{"formula": "RuCo4Ni3", "sg": "Pmm2, orthorhombic", "case": "(110) facet, 6.1 Å thick layer", "xc": "PBEsol", "surface energy [J/m2]": 2.47}
{"formula": "La4Ir8Si7Ge", "sg": "I-42m", "xc": "PBEsol", "formation energy [eV/atom]": -1.03}
{"formula": "ZrSe3 (zirconium triselenide)", "sg": "P2_1/m, monoclinic", "case": "Li(Se) (site 2 of 3), 1/24 substitution", "xc": "r2SCAN+D3(BJ)-ATM", "remark": "doubtful: it includes the strain energy of another functional's geometry", "substitution energy [eV]": -1.28}
{"formula": "LaRhSn2", "sg": "R-3m", "case": "Pd substituting for Rh, 1 in 8", "xc": "r²SCAN", "density of states within about 0.4 eV of the Fermi level [states/eV per atom]": 0.479}
{"formula": "MgZnGa", "sg": "C2/m, monoclinic", "case": "(100) facet, 11.3 Å thick layer", "xc": "LDA", "density of states within about 0.2 eV of the Fermi level [states/eV per atom]": 0.330}
{"formula": "CuGaTeS", "sg": "Cc, monoclinic", "xc": "r²SCAN", "volume [Å³/atom]": 22.6}
{"formula": "Ba2SrCaO4", "sg": "P4/mmm", "xc": "rigid-ion Morse (force field)", "shear modulus (Hill average) [GPa]": 35.78, "Young's modulus (Hill average) [GPa]": 91.13, "highest zone-centre vibration of the computed cell [cm⁻¹]": 453.9, "Poisson's ratio (Hill average)": 0.274, "longitudinal speed of sound in a polycrystal [km/s]": 4.654, "transverse speed of sound in a polycrystal [km/s]": 2.599}
{"formula": "GaB7In4P8As4", "sg": "Fmm2", "xc": "r²SCAN", "volume [Å³/atom]": 17.1}
{"formula": "LaAgSeTe", "sg": "P2_1/c, monoclinic", "case": "S(Te), 1/8 substitution", "xc": "r2SCAN0", "calculated widest gap near the Fermi level [eV]": 2.257, "calculated gap between filled and empty levels [eV]": 2.257}
{"formula": "TiNi4", "sg": "I4/m", "case": "(110) surface, 15.9 Å film", "xc": "HSE12s", "work function [eV]": 4.02}
{"formula": "NbWS2Se2", "sg": "C2/m, monoclinic", "xc": "r2SCAN+SOC", "density of states within about 0.4 eV of the Fermi level [states/eV per atom]": 0.450}
{"formula": "AgCuIn4", "sg": "Cccm, orthorhombic", "case": "neutral In(Ag), 36-atom cell, μ_i = μ_i(pure element)", "xc": "LDA", "remark": "doubtful: it includes the strain energy of another functional's geometry", "formation energy [eV]": 0.48}
{"formula": "La3CrAl3Ge2", "sg": "P-62m", "case": "(10-10) surface, 6.2 Å film", "xc": "PBEsol+DMFT", "calculated band gap [eV]": 0.00}
{"formula": "ZrTi3Ta2Ge4", "sg": "Amm2, orthorhombic", "xc": "AM05", "density of states within about 0.4 eV of the Fermi level [states/eV per atom]": 0.514}
{"formula": "RbMgAgTe2", "sg": "I-4m2", "case": "(100) surface, 6.7 Å film", "xc": "HSE06", "surface energy [J/m2]": 0.42}
{"formula": "Hf4TaN4", "sg": "I4/m, tetragonal", "xc": "r2SCAN+SOC", "density of states within about 0.2 eV of the Fermi level [states/eV per atom]": 0.264}
{"formula": "Sc8ZrN6", "sg": "R-3, rhombohedral", "case": "O(N), 16.7% O-doped", "xc": "HSE06", "remark": "doubtful: the average over energy may be far from the value at the Fermi level itself, and can even change the other way", "density of states within about 0.4 eV of the Fermi level [states/eV per atom]": 0.309}
{"formula": "Hf5CrN6", "sg": "P2/m", "case": "neutral Hf vacancy (site 1 of 3), 24-atom cell, from the pure elements", "xc": "r²SCAN", "formation energy [eV]": 1.76}
{"formula": "α-Sr2VO4", "sg": "I4/mmm", "case": "(001) surface, 18.9 Å film", "xc": "rev-vdW-DF2", "remark": "doubtful: it includes the strain energy of another functional's geometry", "surface energy [J/m2]": 0.81}
{"formula": "CaSnO3", "sg": "R-3", "case": "(10-11) surface, 18.2 Å film", "xc": "HSE06", "ionization energy [eV]": 6.03, "experimental value": "CaSnO3 (Pnma): ionisation energy 8.207 eV (film, 17 nm, in situ UPS)"}
{"formula": "Zr3Co2Ag", "sg": "P4/mmm", "xc": "HSE12s", "remark": "doubtful: the cells may be in different spin or electronic states, so their differences needn't come from the stated change", "density of states within about 0.4 eV of the Fermi level [states/eV per atom]": 0.748}
{"formula": "Y5ScSb6", "sg": "C2/m", "case": "Te substituting for Sb (site 2 of 2), 1 in 18", "xc": "r2SCAN+SOC", "density of states within about 0.4 eV of the Fermi level [states/eV per atom]": 0.163}
{"formula": "Sr4SnPbS6", "sg": "C2, monoclinic", "xc": "PBEsol", "volume [Å³/atom]": 26.2}
{"formula": "CdI2-type CaI2", "sg": "P-3m1", "case": "sheet, 2 layers", "xc": "LDA", "hole mass (harmonic mean over directions) [m_e]": 3.553}